Computed values

Crystal; Space group; System; Method; Remark; Result
TaCo20Se42; P-3; -; r²SCAN+rVV10; -; "modulus of elasticity in shear 25 GPa; E 67 GPa"
NiFeP; P-62m; -; DFT-r2SCAN; -; formation energy from the elements -0.42 eV atom⁻¹
WSn15Ti8O48; Cmm2; -; DFT-HSE06; -; volume per atom 11.4 Å³ per atom
Be4NaP3; Cmcm; (010)-oriented surface; DFT-r2SCAN; -; VBM depth below vacuum 3.94 eV
Nb6Li5CsO12; P-3; (0001)-oriented surface; DFT-r2SCAN; may be polar; specific surface energy 0.29 J/m2
W6ThLa3O24; P-1; -; DFT-HSE06; -; formation energy from the elements -2.68 eV atom⁻¹
AlMg2Y3Si2O12 garnet; I41/acd; -; a hybrid's calculation of manganese's light (HSE06 ΔSCF on r²SCAN+U's structure, scaled to measurement); -; luminescence energy of divalent manganese 1.69 eV
TaIn3O7; C2221; -; DFT-HSE06; -; formation energy from the elements -1.95 eV atom⁻¹
Ga9Mn2; P21/c; -; DFT-r2SCAN; -; volume per atom 16.9 Å³ per atom
Ni20Ca3As6; Fm-3m; -; DFT-r2SCAN; -; formation energy from the elements -0.21 eV atom⁻¹
TaSr2TlO6; P21/c; (100)-oriented surface; DFT-r2SCAN; -; VBM depth below vacuum 6.24 eV
MgCaCs2F6; Pm-3m; -; r²SCAN+rVV10; -; net magnetization 0.00 μB per atom